First-principles data

formula; space group; system; method; remark; result; experimental value
cubic Hf-Ni compound HfNi₅; F-43m; ε_[110] = +3%, uniaxial; SevenNet-0 (machine-learned potential); -; volume 12 Å3/atom; -
monoclinic ordered CuCl₀.₂₅I₀.₇₅; Cm; [001]–[010] shear strain: +1.8%; GFN1-xTB (tight binding); -; "mh* (harmonic average over directions) 1.298 m0; ΔE vs. the undeformed cell 0.441 meV/atom; tangential stress 0.285 GPa"; -
monoclinic GeMg₂N₄Si; Pc; -; SevenNet-0 (machine-learned potential); -; "polycrystalline shear modulus in the Voigt-Reuss-Hill approximation 83.32 GPa; Young's modulus E in the Hill approximation 212.9 GPa; νH 0.277; aggregate compressional wave velocity VP 8.522 km s⁻¹; vt (polycrystal) 4.730 km s⁻¹; Debye temperature derived from elastic moduli 696.0 K"; -
tetragonal rubidium indium hydride RbInH₄; I-4m2; lattice fixed to that of RbGaH₄; GGA-PBEsol; doubtful; theoretical minimum vertical band gap 3.271 eV; -
monoclinic AsGaInP; Pm; (100) in-plane biaxial strain of +3%, no out-of-plane cell relaxation; DFT-LDA; -; "ΔE vs. the undeformed cell 21.36 meV/atom; average in-plane stress (tensile positive) 4.492 GPa"; -
InAlN2; P3m1; -; DFT-LDA; -; volume 13 Å3/atom; -
LaSm; R-3m; -; GGA-PBE; -; formation energy 0.0 eV/atom; -
FeAl; Pm-3m; -; GGA-PBEsol; -; "average DOS within approximately ±0.2 eV of the Fermi level 1.104 states/eV per atom; mean Fermi speed 3.104 10⁵ m/s; spin polarization P close to the Fermi level -74.63 %; largest on-site spin moment 0.754 μ_B"; ordered moment 0 μB (for Fe)
cubic lanthanum oxyfluoride; F-43m; -; BLYP; -; theoretical band-gap energy 4.6 eV; -
Mg2Pd3O8; P63mc; -; GGA-PBEsol; without LO-TO splitting; highest phonon wavenumber at q = 0 (without LO–TO splitting) 664 cm-1; -
tetragonal Ba-Ru-Bi compound BaRu₂Bi₂; I4/mmm; -; GGA-PBE; -; "crystal density 9.467 g/cm³; ⟨dNN⟩ 2.887 Å; a-axis length 4.605 Å; unit-cell edge length c 12.53 Å; ⟨d⟩ from the Bi site to its 4 NNs 2.685 Å"; -
tetragonal AlB₂InSb₄; P-4m2; (110) in-plane biaxial strain of +2%, no out-of-plane cell relaxation; r²SCAN; -; average DOS within approximately ±0.4 eV of the Fermi level 0.110 states/eV per atom; -
tetragonal B₂Ga₃N₅; I-4m2; [001]–[110] shear strain: +4.5%; GGA-PBEsol; -; "mh* (harmonic average over directions) 0.517 m0; ΔE vs. the undeformed cell 10.51 meV/atom; tangential stress 8.381 GPa"; -
rhombohedral ordered Zr₀.₈Hf₀.₂N; R-3m; -; DFT-LDA; -; average DOS within approximately ±0.2 eV of the Fermi level 0.325 states/eV per atom; -
monoclinic titanium platinum sulfide TiPtS₄; P2/m; pressure: 6 GPa; GGA-PBEsol; -; volume 16 Å3/atom; -
monoclinic barium aluminum zirconium oxide BaAl₂ZrO₆; P2₁/m; pressure: 1.5 GPa; GGA-PBEsol; -; theoretical minimum vertical band gap 2.624 eV; -
rhombohedral scandium aluminum oxide Sc₃AlO₆; R3; -; DFT-LDA; -; volume 10 Å3/atom; -
rhombohedral GeSSeSn; R3m; +2% equibiaxial strain in (0001); GGA-PBE; doubtful: it includes the strain energy of another functional's geometry; ΔE vs. the undeformed cell -3.836 meV/atom; -
hexagonal Au-Ag-Sn compound AuAg₂Sn; P-6m2; -; WC; -; "average DOS within approximately ±0.2 eV of the Fermi level 0.425 states/eV per atom; mean Fermi speed 9.621 10⁵ m/s"; -
orthorhombic ruthenium iridium vanadium oxide RuIr₂VO₈; Cmm2; -; revPBE; doubtful: it includes the strain energy of another functional's geometry; formation energy -1.2 eV/atom; -
NiAs-type nickel(II) telluride; -; +1% equibiaxial strain in (0001); GGA-PBEsol; -; softest optical mode frequency at q = 0 (negative if unstable) 88.56 cm-1; -
tetragonal Pt-Cu compound PtCu₃; P4/mmm; lattice fixed to that of CoCu₃; GGA-PBEsol; -; "average DOS within approximately ±0.2 eV of the Fermi level 0.421 states/eV per atom; mean Fermi speed 7.106 10⁵ m/s"; -
molybdenum platinum sulfide MoPtS₄; -; atomically thin sheet; revPBE; -; theoretical band-gap energy 0.0 eV; -
rhombohedral AsBPTl; R3m; -; DFT-LDA; -; "DOS at the Fermi level 0.169 states/eV per atom; mean Fermi speed 5.905 10⁵ m/s"; -